1. ordered CaHg0.5Zn0.5Se2 (R3m): DFT (r2SCAN) formation energy -1.22 eV/atom
2. ScInZnSe3 (Cmcm), +1% biaxial strain in the (010) plane: DFT (PBEsol) (remark: without LO-TO splitting) highest zone-center phonon 255 cm-1
3. BaO2 (Cmcm), ε_[010] = -2.4%, uniaxial: DFT (PBEsol) (remark: without LO-TO splitting) highest zone-center phonon 893 cm-1 [experimental value: unstrained BaO2 (I4/mmm): highest zone-centre phonon = 843 cm⁻¹ (powder, Raman)]
4. LiAlS2 (I-42d): DFT-LDA calculated band gap 3.26 eV
5. Hg4SSeTe2 (Amm2): DFT-LDA (remark: without LO-TO splitting) highest zone-center phonon 237 cm-1
6. ordered CdS0.4Te0.6 (Imm2): PBE0-1/3 volume 30.7 Å³/atom
7. Ru2Pt (I4/mmm): SOGGA volume 13.7 Å³/atom
8. YScO3 (Imma): SevenNet-0 (machine-learned potential) formation energy -3.52 eV/atom